With r2SCAN+U, we obtain for SrMn2F6 [No. 60] a calculated least direct gap of 4.09 eV.
With r2SCANh, we obtain for MgAl2SiN4 [No. 121] a calculated least direct gap of 4.74 eV, a density of 3.23 g/cm³ and an energy above competing phases of 45 meV/atom.
Calculations on HgBeSe2 [No. 122] with DFT-r2SCAN yield a calculated least direct gap of 1.37 eV.
With DFT-HSE06, we obtain for B2 CaTe a calculated least direct gap of 0.40 eV.
Calculations on Bi2(SeO4)(TeO3)2 [No. 15] with DFT-r2SCAN yield a calculated least direct gap of 4.04 eV.
With DFT-HSE06, we obtain for Ga4SnSb2Te [I-4] a calculated least direct gap of 0.58 eV, a density of 5.41 g/cm³ and an energy above competing phases of 23 meV/atom.
With DFT-HSE06, we obtain for AlGeTe3 [R-3] a calculated least direct gap of 1.83 eV.
Calculations on ordered Mg0.8Hg0.2O [No. 12] with DFT-HSE06 yield a calculated least direct gap of 3.49 eV.
Calculations on Tl2MnSnTe4 [No. 121] with DFT-HSE06 yield a calculated least direct gap of 0.95 eV and a calculated band gap with spin-orbit coupling of 0.81 eV.
With r2SCAN+U+rVV10, we obtain for Ni(NO3)2·2H2O [No. 14] a calculated least direct gap of 3.71 eV.
Calculations on BaBOF3 [No. 14] with DFT-HSE06 yield a calculated least direct gap of 9.30 eV.
With DFT-HSE06, we obtain for Sc4V2O9 [P-3c1] a calculated least direct gap of 2.95 eV, a density of 4.24 g/cm³ and an energy above competing phases of 48 meV/atom.
With DFT-HSE06, we obtain for GeAsSe [No. 12] a calculated least direct gap of 1.20 eV and a calculated band gap with spin-orbit coupling of 1.06 eV.
With DFT-HSE06, we obtain for ScSbTe [Pnma] a calculated least direct gap of 0.77 eV.
With DFT-HSE06, we obtain for AgZnInTe3 [C222] a calculated least direct gap of 0.98 eV.
With DFT-HSE06, we obtain for Ca2NBr [No. 166] a calculated least direct gap of 3.52 eV and a calculated band gap with spin-orbit coupling of 3.50 eV.
With DFT-HSE06, we obtain for CsAlO2 [Fd-3m] a calculated least direct gap of 6.15 eV.
Calculations on ClF5 [Cmc21] with DFT-HSE06 yield a calculated least direct gap of 5.33 eV.
Calculations on P4ON6 [No. 58] with DFT-HSE06 yield a calculated least direct gap of 6.36 eV, a density of 2.60 g/cm³ and an energy above competing phases of -7 meV/atom.
Calculations on Mg2Cr3TiS8 [No. 166] with DFT-HSE06 yield a calculated least direct gap of 1.61 eV.
Calculations on Y3VO6 [Cmc21] with DFT-HSE06 yield a calculated least direct gap of 3.06 eV, a density of 5.15 g/cm³ and an energy above competing phases of 68 meV/atom.
In experiments on YVO3 (Pnma), the band gap is 1.7 eV (perovskite, single crystal, RIXS at O K edge). Calculations on perovskite YVO3 [No. 62] with r2SCAN+U+rVV10 yield a calculated least direct gap of 0.98 eV.
With DFT-HSE06, we obtain for Rb2TeS4 [No. 5] a calculated least direct gap of 2.34 eV.
When MgZn3O4 (alloy, P63mc) is measured, the band gap is 3.83 eV (film, optical absorption). With DFT-HSE06, we obtain for MgZn3O4 [I4/mmm] a calculated least direct gap of 4.34 eV.
Measurements on BaTa2O6 (hexagonal, P6/mmm) find a density of 7.65 g/cm³ (experimental density). Measurements on BaTa2O6 (tetragonal, P4/mbm) find a band gap of 3.8 eV. Calculations on BaTa2O6 [No. 162] with DFT-HSE06 yield a calculated least direct gap of 6.12 eV, a density of 7.01 g/cm³ and an energy above competing phases of -54 meV/atom.
Calculations on ABW-type RbAlSiO4 with DFT-HSE06 yield a calculated least direct gap of 6.25 eV and a calculated band gap with spin-orbit coupling of 6.25 eV.
With DFT-HSE06, we obtain for Ag2ZnSiSe4 [I-4] a calculated least direct gap of 1.98 eV and a calculated band gap with spin-orbit coupling of 1.92 eV.
Calculations on ordered Mg0.75Zn0.25S [No. 215] with DFT-HSE06 yield a calculated least direct gap of 4.14 eV.
With DFT-HSE06, we obtain for chalcopyrite NaPN2 [I-42d] a calculated least direct gap of 6.31 eV, a density of 3.17 g/cm³ and an energy above competing phases of -178 meV/atom.
Calculations on Ag3PSe4 [Pmn21] with DFT-r2SCAN yield a calculated least direct gap of 0.97 eV.
With r2SCAN+U, we obtain for GeVO4 [No. 109] a calculated least direct gap of 1.54 eV.
Calculations on NaB3H8 [No. 31] with DFT-HSE06 yield a calculated least direct gap of 7.05 eV.